Calculated properties

Formula  Space group  Theory  Result  experiment
FeRuAl2  I4/mmm  r2SCAN  largest local spin moment inside an integration sphere 2.42 μ_B  -
orthorhombic CeP  Cmmm  r2SCAN  largest local spin moment inside an integration sphere 0.97 μ_B  CeP (Fm-3m): ordered moment = 0.8 μB (for Ce)
monoclinic PaIn2CaTe4  P2/m  r2SCAN+rVV10  largest local spin moment inside an integration sphere 1.10 μ_B  -
monoclinic NbI3  C2/c  r2SCAN+rVV10  largest local spin moment inside an integration sphere 1.14 μ_B  -
MgCoFeO4  P4122  r2SCAN+U  largest local spin moment inside an integration sphere 4.02 μ_B; min E(other magnetic orders) − min E(altermagnetic orders) -9.6 meV per magnetic atom  -
monoclinic NiHg2Cs2Br8  C2/m  r2SCAN+U+rVV10  largest local spin moment inside an integration sphere 1.66 μ_B  -
triclinic CrAs2F  P-1  r2SCAN  largest local spin moment inside an integration sphere 2.59 μ_B  -
orthorhombic Cr2Sr3O7  Cmce  r2SCAN+U  largest local spin moment inside an integration sphere 1.63 μ_B  -
triclinic Hf2Ag3F14  P-1  r2SCAN  largest local spin moment inside an integration sphere 0.62 μ_B  -
Fe3(AsO4)2(O2)4  P-1  r2SCAN+U  largest local spin moment inside an integration sphere 3.84 μ_B  -